DFT results

B3LYP gives rhombohedral ZnCN₂ (R3̄m, no. 166) a computed smallest direct gap of 5.157 eV.
DFT-PBEsol predicts that ferroelectric LiTaO₃ (R3c, no. 161) ([0001] axis strained uniaxially by -1.5%) has a volume of 10 Å³/atom. In the lab, unstrained LiTaO3 (R3c) shows a volume of 10.57 Å³/atom (293 K, diffraction).
DFT (r2SCAN) predicts that monoclinic ScAu₄ (C2/m, no. 12) has a density of states within about 0.4 eV of the Fermi level of 0.262 states/eV per atom and a highest zone-centre vibration of the computed cell of 225.3 cm⁻¹.
DFT-PBEsol gives hexagonal Zr₃Ag₂AuAl₃ (P6̄2m, no. 189) a formation energy of -0.4 eV/atom.
GAM predicts that HfReSn2S8 (C2/m) has a density of states within about 0.4 eV of the Fermi level of 0.500 states/eV per atom.
SevenNet-0 (machine-learned potential) gives rock-salt InN (Fm3̄m, no. 225) a volume of 13 Å³/atom. Experimentally, InN (P63mc) has a volume of 15.39 Å³/atom (diffraction).
HLE17 gives Sn2Pb2S3Se (Cm) (remark: doubtful) a hole mass (harmonic mean over directions) of 0.148 m_e.
DFT-PBEsol gives monoclinic Zn₃Al (C2/m, no. 12) ((010) in-plane biaxial strain of -1%) a density of states within about 0.2 eV of the Fermi level of 0.278 states/eV per atom and a mean Fermi velocity of 13.47 10⁵ m/s.
DFT (r2SCAN) gives tetragonal Ca₄AsSbO (I4mm, no. 107) ((100) in-plane biaxial strain of +1.6%) an energy relative to the unstrained cell of 4.375 meV/atom and a mean in-plane stress, positive in tension of 1.743 GPa.
DFT-PBEsol gives ZrTiPt2Si2 (P-4m2) a hole mass (harmonic mean over directions) of 0.609 m_e, a shear modulus (Hill average) of 70.48 GPa, a Young's modulus (Hill average) of 186.2 GPa, an elastic constant C11 of 279.3 GPa and an elastic constant C12 of 101.7 GPa.
DFT-PBEsol gives orthorhombic BeCdPo₂ (Pmn2₁, no. 31) a computed smallest direct gap of 0.212 eV.
PET-OMat-S (machine-learned potential) predicts that monoclinic ordered Ga₀.₅Al₀.₅BP₂ (Pm, no. 6) has a bulk modulus of 105 GPa.
DFT-PBEsol gives orthorhombic Ca₂Cu₃ (Immm, no. 71) (remark: without LO-TO splitting) a highest zone-center phonon frequency of 217 cm-1.
HISS predicts that tetragonal CdSiP₂ (I4̄2d, no. 122) has a computed band gap of 2.3 eV. Experiment gives it a band gap of 2.2 eV (chalcopyrite, 298 K).
DFT-PBEsol predicts that CaCuAg (Imma) has a formation energy of -0.2 eV/atom.
DFT-PBEsol gives orthorhombic MgZn₂S₃ (Imm2, no. 44) (with the lattice vectors of MgZn₂Se₃) a computed smallest direct gap of 1.804 eV.